Computed values

At the BLYP+D3(BJ) level, Cd7S4Se3 [Imm2] (remark: doubtful: it includes the strain energy of another functional's geometry) shows a ΔE_f of -0.71 eV per atom.
According to r2SCAN, tetragonal Ru3W5 [P-4m2] (remark: doubtful) has a DOS near E_F (about ±0.2 eV) of 0.858 states/eV per atom.
At the PBEsol level, NiAs-type barium oxide (biaxially strained by -2% in the (10-10) plane) (remark: without LO-TO splitting) shows a highest-frequency Γ mode without LO–TO splitting of 440 cm⁻¹. As measured, unstrained BaO (Fm-3m) has a highest zone-centre phonon of 146 cm⁻¹ (infrared TO mode).
According to HSE06, trigonal HgLaTlBr6 [P312] (P = 1 GPa) has a calculated smallest direct gap of 2.913 eV.
At the SevenNet-l3i5 (machine-learned potential) level, tetragonal HgZnSi2Bi4 [I-4] shows a Hill shear modulus of 8.79 GPa, a Hill-averaged Young's modulus of 24.43 GPa, an elastic stiffness constant C11 of 45.52 GPa, an elastic stiffness constant C12 of 35.46 GPa, an elastic stiffness constant C13 of 31.93 GPa and an elastic stiffness constant C33 of 43.71 GPa.
At the PBEsol level, tetragonal InSc2YN [P4/mmm] (uniaxial strain ε = +0.75% along [110]) shows a DOS near E_F (about ±0.2 eV) of 0.459 states/eV per atom, a strain energy of 0.710 meV per atom and a uniaxial stress σ (positive in tension) of 1.605 GPa.
According to PBEsol+D3(BJ), tetragonal ordered Mg0.5Cd0.5S [P-4m2] has a volume of 23.3 A^3/atom.
According to PBEsol+SOC, monoclinic V3HfS3Se5 [Pm] has a DOS near E_F (about ±0.4 eV) of 0.603 states/eV per atom, a maximum local spin moment of 1.105 Bohr magnetons and a largest single-atom μ_orb (magnitude) of 0.020 Bohr magnetons.
According to r²SCAN+SOC, tetragonal WTa2C2Si [I4mm] has a calculated energy band gap of 0.00 eV.
According to r²SCAN+SOC, Ta2TiV2N5 [P3m1] has a DOS near E_F (about ±0.2 eV) of 0.299 states/eV per atom.
At the PBEsol level, cubic SnNiMn2 [F-43m] (remark: not the ground state) shows a magnetization M of 0.98 μB per atom. In the lab, SnNiMn2 (alloy, Fm-3m) shows a saturation moment per atom of 0.7 μB (3 K, SQUID M(H) extrapolated from 7 T to zero field).
According to r²SCAN+D3(BJ)-ATM, cubic ZnCuPt2 [Fm-3m] has a ΔE_f of -0.41 eV per atom.
At the LDA level, cubic Ba2P [Fm-3m] shows a calculated energy band gap of 0.00 eV.
According to PBEsol, cubic SnTi3O8 [P-43m] (in the unit cell of Zr3SnO8) (remark: without LO-TO splitting) has a highest-frequency Γ mode without LO–TO splitting of 647 cm⁻¹.
According to LDA, orthorhombic InSc2LuN4 [Pmmm] (remark: doubtful: it includes the strain energy of another functional's geometry) has a ΔE_f of -1.63 eV per atom.
At the PBEsol+DMFT level, tetragonal Al4CuIr2Ru [P4mm] shows a calculated energy band gap of 0.00 eV.
At the PET-OMat-S (machine-learned potential) level, hexagonal rubidium cadmium chloride [P6_3/mmc] (biaxially strained by -1.5% in the (10-10) plane) shows a strain energy of 1.291 meV per atom and an average in-plane normal stress (+ tensile, − compressive) of -0.461 GPa.
According to AM05, tetragonal AlCuRu2 [P4/mmm] (remark: doubtful) has an average v_F of 3.880 10⁵ m/s.
At the PBEsol level, rhombohedral Al4Nb [R-3m] shows a calculated energy band gap of 0.00 eV.
At the vdW-DF-C09 level, tetragonal Al3IrLa [I4mm] shows a DOS near E_F (about ±0.2 eV) of 0.603 states/eV per atom.
At the HSE06 level, hexagonal CuCNO [P6_3mc] shows a calculated energy band gap of 3.31 eV.
According to HISS, monoclinic Pb2Cd2SeS3 [C2] has an electron effective mass m* of 0.18 m₀.
At the PBEsol level, BaO2 [Cmcm] shows a volume of 19.8 A^3/atom. When BaO2 (I4/mmm) is measured, the volume is 16.33 Å³/atom (diffraction).
At the PBEsol level, trigonal ZnScRbBr6 [P312] shows a calculated smallest direct gap of 2.886 eV.
At the PBEsol level, hexagonal CuAuBa [P-6m2] shows a DOS near E_F (about ±0.2 eV) of 0.410 states/eV per atom, an average v_F of 5.468 10⁵ m/s, a Hill shear modulus of 20.52 GPa, a Hill-averaged Young's modulus of 54.42 GPa, an elastic stiffness constant C11 of 90.97 GPa and an elastic stiffness constant C12 of 52.61 GPa.
According to PBEsol, hexagonal Y2MgB6 [P6/mmm] has a minimum optical phonon frequency ω_min at the Γ point (imaginary modes negative) of 187.9 cm⁻¹, a 300 K lattice-scattering resistivity in the basal plane of 58.12 μΩ-cm, a c-axis resistivity due to electron-phonon scattering at room temperature of 20.57 μΩ-cm, an electron-phonon coupling parameter of 0.620 and an electronic mean free path at room temperature of 5.196 nm.
According to rev-vdW-DF2, CdI2-type SiS2 [P-3m1] (remark: without LO-TO splitting) has a highest-frequency Γ mode without LO–TO splitting of 559 cm⁻¹. In the lab, SiS2 (bulk chain structure of edge-sharing tetrahedra, Ibam) shows a highest zone-centre phonon of 630 cm⁻¹ (Raman).
According to SevenNet-0 (machine-learned potential), HgSc2Se2Te2 [C2] has a volume of 34.1 A^3/atom.
At the MACE-MPA-0 (machine-learned potential) level, In4Sn3Pb [C222] shows a transverse elastic wave velocity in the polycrystal of 0.848 km/s and a Debye temperature (elastic) of 94.30 K.
According to PBEsol, monoclinic PbSn4SeTe4 [Cm] (remark: doubtful: differences from other cells or methods may come from unequal k-meshes, smearings or other settings) has a highest zone-center phonon frequency of the computed cell of 122.8 cm⁻¹.
At the HISS+SOC level, orthorhombic YSc2N3 [Cmcm] shows an electron effective mass m* of 0.28 m₀.
According to PET-OMat-S (machine-learned potential), SrLa2InN [P4/mmm] (remark: without LO-TO splitting) has a highest-frequency Γ mode without LO–TO splitting of 263 cm⁻¹.